Within DFT-r2SCAN, NbRuCoPt intermetallic (space group Pmmm, No. 47) (-1.5% biaxial strain in the (001) plane) is found to have a volume of 13.7 Å³ per atom. Ruddlesden-Popper SnBa2O4 (space group I4/mmm, No. 139) (+1% uniaxial strain along [110]) was studied in DFT-HSE06, where its volume equals 16.4 Å³ per atom. Measurements on unstrained SnBa2O4 (I4/mmm) find a volume of 16.17 Å³/atom (diffraction). the scandium aluminum nitride Sc6AlN7 (space group I4/mmm, No. 139) (at 6 GPa) was studied in optB88-vdW, where its calculated band gap equals 0.00 eV. Mg3Y2Co2 (space group Cmmm) was studied in DFT-HSE06, where its lowest optical phonon at the zone centre (negative if imaginary) equals 76.51 cm⁻¹. RbIBr (space group Cm, No. 8) was studied in DFT-r2SCAN (remark: doubtful), where its mean electron mass equals 0.80 electron masses. Within PET-OMat-S (machine-learned potential), SC16 GaAs (+2.4% biaxial strain in the (001) plane) is found to have an energy relative to the unstrained cell of 9.138 meV/atom and a mean in-plane stress, positive in tension of 2.718 GPa. Within DFT-PBEsol, Nb3MoRu2 intermetallic (space group P4/mmm, No. 123) (+1.5% uniaxial strain along [001], other dimensions held) is found to have a reflectance at 589 nm of 66.03 %, a refractive index at 589 nm of 4.108, an extinction coefficient at 589 nm of 4.720, a refractive index at 193 nm of 0.892 and an extinction coefficient at 193 nm of 3.040. HfTa (space group Pm-3m) (-2.25% biaxial strain in the (001) plane, other dimensions held) was studied in PET-OMAD-S (machine-learned potential), where its energy relative to the unstrained cell equals 15.83 meV/atom and its mean in-plane stress, positive in tension equals -6.177 GPa.